DFT results

When orthorhombic Rh$_2$Cu$_7$ [Fmmm] is calculated with HISS, the volume is 12.3 Å³/atom.
We ran PBEsol on orthorhombic Ta$_3$HfO$_8$ [Cmmm] and found that its volume is 10.3 Å³/atom.
We ran rVV10 on Pb2In2S3Po2 [P-3m1] (+0.8% biaxial strain in the (0001) plane) and found that its volume is 29.5 Å³/atom.
When cubic HfFeRhTl [F$\bar{4}$3m] is calculated with PBEsol, the volume is 15.8 Å³/atom.
We ran r2SCAN on monoclinic ordered Nb$_2$WSi$_{1.5}$Ge$_{0.5}$ [Cm] and found that its volume is 15.5 Å³/atom.
When tetragonal TaRhCo$_2$ [P4/mmm] ((100)-plane biaxial strain: -2%) is calculated with r2SCAN, the volume is 12.4 Å³/atom.
When tetragonal SrMg$_2$Ag$_4$ [I4/mmm] (+3% strain applied along the [110] axis) is calculated with r2SCAN, the volume is 21.5 Å³/atom.
We ran TM on post-perovskite MgGeO3 [Cmcm] and found that its volume is 9.2 Å³/atom. As measured, MgGeO3 (C2/c) has a volume of 10.88 Å³/atom (293 K, diffraction).